Calculated properties

DFT (PBE) predicts that HgCdTe2 [P3m1] (at 2 GPa) has a volume of 34.5 Å³ per atom.
DFT (PBEsol) predicts that 2H-copper gallium oxide has a volume of 10.9 Å³ per atom. In experiments on CuGaO2 (R-3m), the volume is 11.32 Å³/atom (diffraction).
PBE+D3(BJ) predicts that beta-gallium nitride (at 4 GPa) has a volume of 11.7 Å³ per atom. Experiment gives GaN (P63mc) at ambient pressure a volume of 11.52 Å³/atom (diffraction).
SevenNet-l3i5 (machine-learned potential) predicts that NbSiC2 [R3m] has a volume of 12.4 Å³ per atom.
WC predicts that Mg8S5Se3 [P3m1] has a volume of 24.4 Å³ per atom.
DFT (PBE) predicts that HfGe2SiO8 [P3] (+1.2% biaxial strain parallel to (0001)) has a volume of 20.3 Å³ per atom.
DFT (r2SCAN) gives PtY2Li [Fm-3m] a volume of 21.8 Å³ per atom.
MACE-MPA-0 (machine-learned potential) gives Ni3CoGeSi3 [Pm] a volume of 12.3 Å³ per atom.
PET-OMat-S (machine-learned potential) predicts that SrCaHfZrO6 [F-43m] (at 6 GPa) has a volume of 13.7 Å³ per atom.
MACE-MPA-0 (machine-learned potential) predicts that MoPbS4 [Cmmm] has a volume of 24.8 Å³ per atom.
DFT (PBE) predicts that MoTi4C5 [R-3m] ([0001] axis strained uniaxially by +1.5%) has a volume of 10.3 Å³ per atom.
DFT (r2SCAN) gives AlCuCoTi [P4mm] a volume of 12.8 Å³ per atom.
DFT (PBE) gives HfTiO4 (hafnium titanate) [I-4m2] a volume of 12.8 Å³ per atom.
DFT (PBE) gives ZnMgO2 [P3m1] a volume of 12.3 Å³ per atom.
DFT (PBEsol) predicts that Ta6GeSi [Pm-3] (-1% biaxial strain parallel to (001)) has a volume of 16.3 Å³ per atom.
DFT (PBE) predicts that Cd2CaAs2 [P-3m1] (-1% biaxial strain parallel to (0001)) has a volume of 24.5 Å³ per atom. In the lab, unstrained Cd2CaAs2 (P-3m1) shows a volume of 23.99 Å³/atom (diffraction).
MACE-MPA-0 (machine-learned potential) gives Hf2LaNaO6 [Cmmm] a volume of 13.5 Å³ per atom.
MACE-MPA-0 (machine-learned potential) predicts that HfAl2CaO6 [R32] has a volume of 10.1 Å³ per atom.
DFT (PBEsol) predicts that Zn4Si3GeN8 [P1] has a volume of 10.5 Å³ per atom.
DFT (PBEsol) gives ZnTe [F-43m] (-1% biaxial strain in the (001) plane) a volume of 27.5 Å³ per atom. Experimentally, unstrained ZnTe (F-43m) has a volume of 28.22 Å³/atom (diffraction).
DFT (PBEsol) predicts that CuAuCo [P3m1] has a volume of 13.3 Å³ per atom.
rev-vdW-DF2 gives BiMnTe3 [C2/m] a volume of 29.9 Å³ per atom.
PET-OMAD-S (machine-learned potential) predicts that Cd4TeSe3 [P-43m] has a volume of 29.6 Å³ per atom.
DFT (PBEsol) predicts that Sr2PbTiO6 [Amm2] has a volume of 14.3 Å³ per atom.
GFN1-xTB (tight binding) gives GeSi9 [Imm2] a volume of 22.2 Å³ per atom.
DFT (r2SCAN) predicts that Al3Zr3C5 [P6_3/mmc] (-3% biaxial strain parallel to (10-10)) has a volume of 11.6 Å³ per atom.
PET-OMat-S (machine-learned potential) predicts that Be2CuZnAl2 [Pm] has a volume of 13.6 Å³ per atom.
MACE-MPA-0 (machine-learned potential) gives GeSi7 [Amm2] a volume of 20.8 Å³ per atom.
r²SCAN+rVV10 predicts that Al3GaB2N6 [Cm] has a volume of 11.0 Å³ per atom.
DFT (PBEsol) predicts that YAgSTe [Pmm2] (+2% biaxial strain in the (001) plane) has a volume of 24.9 Å³ per atom.
DFT (PBEsol) gives Th2SbN2 [I4/mmm] (-3% biaxial strain in the (001) plane) a volume of 21.2 Å³ per atom. As measured, unstrained Th2SbN2 (I4/mmm) has a volume of 22.25 Å³/atom (diffraction).
DFT (PBE) gives Ga3Mn6MgAs3 [P-6m2] a volume of 14.6 Å³ per atom.